Task: estimate the DFT-HSE06 result for In3Cu2Y3(10-10) (space group P-62m) (19.4 Å film).
Answer: calculated energy band gap 0.00 eV

Q: What does DFT-PBEsol give for zirconium substituting for yttrium (Zr_Y) (next to 12 Si) in PtY2Si3 (space group P6/mmm) (1 in 8) (remark: doubtful)?
A: The substitution energy E_sub is 0.78 eV.

Q: What does DFT (LDA) give for CrSi2-type tantalum digermanide(11-20) (9.1 Å film)?
A: The WF is 4.41 eV.

Q: What does r²SCAN+rVV10 give for In3RhMg12 (space group P4/mmm)?
A: The electronic density of states near the Fermi level (within about 0.4 eV) is 0.379 states/eV per atom.

Task: estimate the r²SCAN+D3(BJ) result for a neutral Ga vacancy (site 3 of 3) in In3Ga3SeTe5 (space group Cm) (36-atom cell, from the pure elements).
Answer: E_form 2.17 eV

Task: estimate the DFT-PBEsol result for the neutral arsenic self-interstitial (As_i) in ordered Ga0.25Al0.75As0.625Sb0.375 (space group Cm) (48-atom cell, from the pure elements) (remark: doubtful: it relaxed to a cell whose proportions differ from the given one's by over 8%).
Answer: E_form 2.32 eV

Task: estimate the MACE-MPA-0+D3(BJ) (machine-learned potential) result for ZnGa2Se4 (space group Fd-3m).
Answer: B0 77 GPa
Experiment gives ZnGa2Se4 (defect stannite, I-42m) a bulk modulus of 47 GPa (powder, 300 K, high-pressure X-ray diffraction).

Task: estimate the DFT-HSE06 result for Bi2Rh2Y(010) (space group Pmmn) (4.7 Å film) (remark: doubtful: it includes the strain energy of another functional's geometry).
Answer: surface formation energy 0.71 J/m^2